Simulation summary

At the BEEF-vdW level, rutile zinc(II) fluoride (P42/mnm) (remark: without LO-TO splitting) shows a highest-frequency Γ mode without LO–TO splitting of 472 cm^-1. When it is measured, the highest zone-centre phonon is 522 cm⁻¹ (rutile, B2g Raman).

According to BEEF-vdW, potassium triniobate (Cmcm) (remark: without LO-TO splitting) has a highest-frequency Γ mode without LO–TO splitting of 954 cm^-1.

According to PET-MAD, harmonic, on a structure that the potential relaxed and DFT didn't, rock salt lead monoselenide (remark: without LO-TO splitting) has a highest-frequency Γ mode without LO–TO splitting of 46 cm^-1. Experimentally, it has a zone-centre TO phonon of 44 cm⁻¹ (NaCl type, 77 K).

At the r2SCAN, harmonic level, monoclinic Ga2S3 (Cc) (remark: without LO-TO splitting) shows a highest-frequency Γ mode without LO–TO splitting of 405 cm^-1. When it is measured, the highest zone-centre phonon is 407 cm⁻¹ (powder, Raman scattering).

At the optB88-vdW level, β-MnS (F-43m) (remark: without LO-TO splitting) shows a highest-frequency Γ mode without LO–TO splitting of 290 cm^-1. In the lab, MnS (rock salt, Fm-3m) shows a highest zone-centre phonon of 185 cm⁻¹ (infrared reflectance).

At the vdW-DF2 level, TbPO4 (I41/amd) (remark: without LO-TO splitting) shows a highest-frequency Γ mode without LO–TO splitting of 959 cm^-1. Experiment gives TbPO4 (I41/amd) a highest zone-centre phonon of 1049 cm⁻¹ (zircon, single crystal, 298 K, highest Raman-active mode, B1g internal; 11 of 12 expected Raman modes observed, polarized Raman).

According to PET-MAD, harmonic, on a structure that the potential relaxed and DFT didn't, matlockite-type bismuth(III) oxychloride (remark: without LO-TO splitting) has a highest-frequency Γ mode without LO–TO splitting of 469 cm^-1.

At the vdW-DF-cx level, cadmium silicon diphosphide (I-42d) (remark: without LO-TO splitting) shows a highest-frequency Γ mode without LO–TO splitting of 474 cm^-1.

According to rVV10, spinel LiTi2O4 (Fd-3m) (remark: without LO-TO splitting) has a highest-frequency Γ mode without LO–TO splitting of 613 cm^-1. As measured, LiTi2O4 (Fd-3m) has a highest zone-centre phonon of 625.4 cm⁻¹ (film, 294 K, polarised Raman scattering).

At the HSEsol level, rock salt sodium iodide (remark: without LO-TO splitting) shows a highest-frequency Γ mode without LO–TO splitting of 117 cm^-1. In experiments on NaI (Fm-3m), the highest zone-centre phonon is 115 cm⁻¹ (film, far-infrared transmission).

At the RPBE level, ceria (ceric oxide) (Fm-3m) (remark: without LO-TO splitting) shows a highest-frequency Γ mode without LO–TO splitting of 404 cm^-1. In the lab, it shows a highest zone-centre phonon of 464 cm⁻¹ (cubic fluorite, ceramic, 300 K, Raman scattering).

According to vdW-DF3-opt2, anatase titanium(IV) oxide (I41/amd) (remark: without LO-TO splitting) has a highest-frequency Γ mode without LO–TO splitting of 614 cm^-1. Experiment gives it a highest zone-centre phonon of 639 cm⁻¹ (anatase, powder, Raman).

At the PBE+D3 level, disilver tungstate (Pnn2) (remark: without LO-TO splitting) shows a highest-frequency Γ mode without LO–TO splitting of 858 cm^-1. Experimentally, Ag2WO4 (Fd-3m) has a highest zone-centre phonon of 912 cm⁻¹ (powder, micro-Raman).

At the rVV10 level, 2H-tungsten(IV) selenide (remark: without LO-TO splitting) shows a highest-frequency Γ mode without LO–TO splitting of 289 cm^-1. Experiment gives it a highest zone-centre phonon of 310 cm⁻¹ (resonant Raman scattering).

At the r2SCAN+rVV10 level, B1 sodium fluoride (remark: without LO-TO splitting) shows a highest-frequency Γ mode without LO–TO splitting of 272 cm^-1. Experiment gives it a highest zone-centre phonon of 250.5 cm⁻¹.

According to MS2, thallium monochloride (Pm-3m) (remark: without LO-TO splitting) has a highest-frequency Γ mode without LO–TO splitting of 51 cm^-1. Experimentally, TlCl (Pm-3m) has a zone-centre TO phonon of 63 cm⁻¹ (infrared reflectivity oscillator fit).

According to AM05, rock-salt RbI (Fm-3m) (remark: without LO-TO splitting) has a highest-frequency Γ mode without LO–TO splitting of 63 cm^-1. When RbI (Fm-3m) is measured, the highest zone-centre phonon is 76 cm⁻¹ (film, far-infrared transmission).

According to LDA, ZrSiS (P4/nmm) (remark: without LO-TO splitting) has a highest-frequency Γ mode without LO–TO splitting of 366 cm^-1. In the lab, it shows a highest zone-centre phonon of 347 cm⁻¹ (tetragonal PbFCl-type, single crystal, 300 K, Raman spectroscopy).

At the PET-OMat, harmonic, on a structure that the potential relaxed and DFT didn't level, hcp elemental magnesium (P63/mmc) (remark: without LO-TO splitting) shows a highest-frequency Γ mode without LO–TO splitting of 246 cm^-1. In the lab, Mg (P63/mmc) shows a highest zone-centre phonon of 7.23 THz (hcp, 290 K, Γ3+ mode, from force-constant fit to measured phonon data).

At the r2SCANh level, zincite (zinc monoxide) (remark: without LO-TO splitting) shows a highest-frequency Γ mode without LO–TO splitting of 556 cm^-1. Experiment gives it a highest zone-centre phonon of 552 cm⁻¹ (the silent B1 mode, at 10 K, by inelastic neutron scattering, on a single crystal).

According to r2SCAN+rVV10, Ti3GeC2 (P63/mmc) (remark: without LO-TO splitting) has a highest-frequency Γ mode without LO–TO splitting of 681 cm^-1. Experiment gives it a highest zone-centre phonon of 664 cm⁻¹ (highest Raman-active mode, A1g, Raman spectroscopy).

According to revTPSS, delafossite CuInO2 (R-3m) (remark: without LO-TO splitting) has a highest-frequency Γ mode without LO–TO splitting of 651 cm^-1. When it is measured, the highest zone-centre phonon is 678 cm⁻¹ (3-layer polytype, powder, Raman).

According to RPBE, CuFeS2 (I-42d) (remark: without LO-TO splitting) has a highest-frequency Γ mode without LO–TO splitting of 336 cm^-1.

According to LDA, hcp zinc metal (P63/mmc) (remark: without LO-TO splitting) has a highest-frequency Γ mode without LO–TO splitting of 170 cm^-1. In experiments on it, the highest zone-centre phonon is 4.57 THz (hcp, 80 K, Γ3+ mode).

At the B3LYP level, CuCrO2 (R-3m) (remark: without LO-TO splitting) shows a highest-frequency Γ mode without LO–TO splitting of 694 cm^-1. Experiment gives it a highest zone-centre phonon of 702.7 cm⁻¹ (3-layer polytype, powder, Raman).

At the PET-OMat, harmonic, on a structure that the potential relaxed and DFT didn't level, tetragonal bismuth(III) oxybromide (P4/nmm) (remark: without LO-TO splitting) shows a highest-frequency Γ mode without LO–TO splitting of 472 cm^-1.

According to vdW-DF3-opt2, roquesite (copper indium disulfide) (remark: without LO-TO splitting) has a highest-frequency Γ mode without LO–TO splitting of 310 cm^-1. As measured, it has a highest zone-centre phonon of 328 cm⁻¹ (infrared spectroscopy).

At the SCAN level, orthorhombic dipotassium sulfate (remark: without LO-TO splitting) shows a highest-frequency Γ mode without LO–TO splitting of 1172 cm^-1. Measurements on it find a highest zone-centre phonon of 1146 cm⁻¹ (powder, Raman).

According to revTPSS, chalcopyrite silver gallium disulfide (I-42d) (remark: without LO-TO splitting) has a highest-frequency Γ mode without LO–TO splitting of 349 cm^-1. In the lab, it shows a highest zone-centre phonon of 368 cm⁻¹ (a transverse E mode).

At the r2SCAN+rVV10 level, stannite-type copper cobalt tin sulphide (remark: without LO-TO splitting) shows a highest-frequency Γ mode without LO–TO splitting of 350 cm^-1.

According to B3LYP, rock salt lead monotelluride (remark: negative for an imaginary frequency, so the structure is unstable in this method; without LO-TO splitting) has a highest-frequency Γ mode without LO–TO splitting of -47 cm^-1. When PbTe (Fm-3m) is measured, the highest zone-centre phonon is 18 cm⁻¹ (rock salt, 5 K, optical spectroscopy).

At the r2SCAN0 level, SbSeI (Pnma) (remark: without LO-TO splitting) shows a highest-frequency Γ mode without LO–TO splitting of 237 cm^-1. Measurements on SbSeI (Pnma) find a highest zone-centre phonon of 207 cm⁻¹ (film, Raman).